Calculated properties

Task: estimate the PBE result for MoNbAl6 [C2/m, no. 12] (at 8 gigapascals).
Answer: average DOS within approximately ±0.2 eV of the Fermi level 0.402 states/eV per atom

Task: estimate the vdW-DF-C09 result for IrPtAgAl [P4mm, no. 99].
Answer: average DOS within approximately ±0.2 eV of the Fermi level 0.661 states/eV per atom and average band velocity magnitude at EF 4.699 10⁵ m/s

Q: What does PBEsol give for Zr3NbN4 [Cmmm] (+2.25% shear strain between [001] and [010])?
A: The average DOS within approximately ±0.2 eV of the Fermi level is 0.375 states/eV per atom, the strain energy Es is 2.216 meV per atom and the shear stress τ is 2.768 GPa.

Q: What does WC give for CoCu2 [P-3m1, no. 164] (in the unit cell of PtCu2)?
A: The average DOS within approximately ±0.2 eV of the Fermi level is 0.900 states/eV per atom, the average band velocity magnitude at EF is 3.547 10⁵ m/s, the spin polarization ratio near the Fermi energy is -62.22 % and the largest atomic spin magnetic moment is 1.712 Bohr magnetons.

Q: What does PBEsol give for FeAu2CdZn4 [R-3m, no. 166]?
A: The average DOS within approximately ±0.2 eV of the Fermi level is 0.522 states/eV per atom, the spin polarization ratio near the Fermi energy is -49.73 % and the largest atomic spin magnetic moment is 2.411 Bohr magnetons.

Task: estimate the rVV10 result for hcp Al [P63/mmc, no. 194].
Answer: average DOS within approximately ±0.2 eV of the Fermi level 0.423 states/eV per atom and average band velocity magnitude at EF 14.74 10⁵ m/s

Q: What does PBEsol give for Hf2CoNiSi2 [R3m, no. 160]?
A: The average DOS within approximately ±0.2 eV of the Fermi level is 1.238 states/eV per atom, the spin polarization ratio near the Fermi energy is -18.47 % and the largest atomic spin magnetic moment is 0.288 Bohr magnetons.

Q: What does PBEsol give for Sr2MnSnO6 [P4/mmm] (remark: not the ground state; doubtful)?
A: The average DOS within approximately ±0.2 eV of the Fermi level is 0.119 states/eV per atom and the spin polarization ratio near the Fermi energy is 93.50 %.

Task: estimate the r2SCAN result for HfCo2PdSi4 [Pm, no. 6] (biaxial ε∥ = -2.25%, (010) plane).
Answer: average DOS within approximately ±0.2 eV of the Fermi level 0.426 states/eV per atom, strain energy Es 10.25 meV per atom and avg. in-plane stress (+ = tension) -4.774 GPa

Q: What does PBE+D3(BJ) give for Sn2S2SeTe [P3m1, no. 156] ([11-20]–[1-100] shear strain: +1.12%)?
A: The average DOS within approximately ±0.2 eV of the Fermi level is 0.238 states/eV per atom, the strain energy Es is 0.194 meV per atom and the shear stress τ is 0.235 GPa.

Task: estimate the rSCAN result for BaZrGe2 [Pmn21] (-2% uniaxial strain along [010]).
Answer: average DOS within approximately ±0.2 eV of the Fermi level 0.542 states/eV per atom

Task: estimate the PBE result for Nb2Se3 [P21/m, no. 11] (biaxial ε∥ = -1%, (001) plane).
Answer: average DOS within approximately ±0.2 eV of the Fermi level 0.480 states/eV per atom, strain energy Es 1.795 meV per atom and avg. in-plane stress (+ = tension) -1.279 GPa

Q: What does rSCAN give for Ta2WMoP4 [P3m1, no. 156]?
A: The average DOS within approximately ±0.2 eV of the Fermi level is 0.410 states/eV per atom.

Q: What does r2SCAN give for shandite-type Pd3Pb2Se2?
A: The average DOS within approximately ±0.2 eV of the Fermi level is 0.362 states/eV per atom.

Q: What does PBE give for PdPtSi2 [P21/m, no. 11]?
A: The average DOS within approximately ±0.2 eV of the Fermi level is 0.267 states/eV per atom.

Task: estimate the LAK result for Co3Au3Sn2 [R3m, no. 160].
Answer: average DOS within approximately ±0.2 eV of the Fermi level 0.443 states/eV per atom, spin polarization ratio near the Fermi energy -28.83 % and largest atomic spin magnetic moment 2.141 Bohr magnetons

Q: What does PBE give for VSi2 [I4/mmm, no. 139]?
A: The average DOS within approximately ±0.2 eV of the Fermi level is 0.415 states/eV per atom and the average band velocity magnitude at EF is 4.928 10⁵ m/s.

Task: estimate the PBE result for bcc Fe [Im-3m, no. 229] ([001] axis strained uniaxially by -2.4%).
Answer: average DOS within approximately ±0.2 eV of the Fermi level 0.934 states/eV per atom, average band velocity magnitude at EF 4.240 10⁵ m/s, spin polarization ratio near the Fermi energy 44.32 % and largest atomic spin magnetic moment 2.126 Bohr magnetons
As measured, unstrained Fe (Im-3m) has an ordered moment of 2.2 μB (for Fe, neutron scattering).

Q: What does PBEsol give for IrPt2NiAl4 [Pmm2, no. 25] (in the unit cell of IrCo2NiAl4)?
A: The average DOS within approximately ±0.2 eV of the Fermi level is 0.341 states/eV per atom.

Q: What does PBE give for Ti [Fm-3m]?
A: The average DOS within approximately ±0.2 eV of the Fermi level is 1.723 states/eV per atom, the average band velocity magnitude at EF is 3.428 10⁵ m/s, the shear modulus (VRH average) is 36.04 GPa, the Young's modulus (Voigt–Reuss–Hill average) is 97.53 GPa, the C11 is 134.7 GPa and the C12 is 98.70 GPa.
In experiments on Ti (P63/mmc), the shear modulus is 44.8 GPa (99.0% Ti). In experiments on Ti (hcp, P63/mmc), the Young's modulus is 117 GPa.

Task: estimate the r2SCAN result for Cu2ScN2I [I-4m2, no. 119].
Answer: average DOS within approximately ±0.2 eV of the Fermi level 0.300 states/eV per atom

Q: What does LDA give for PtNi3GeSi3 [Pm, no. 6] ([100] axis strained uniaxially by -1.5%)?
A: The average DOS within approximately ±0.2 eV of the Fermi level is 0.300 states/eV per atom and the σ_uniaxial (tensile > 0) is -3.037 GPa.

Q: What does revPBE give for B1 HfN?
A: The average DOS within approximately ±0.2 eV of the Fermi level is 0.316 states/eV per atom.

Task: estimate the PBE result for NiAgSe2S2 [P2/m].
Answer: average DOS within approximately ±0.2 eV of the Fermi level 0.530 states/eV per atom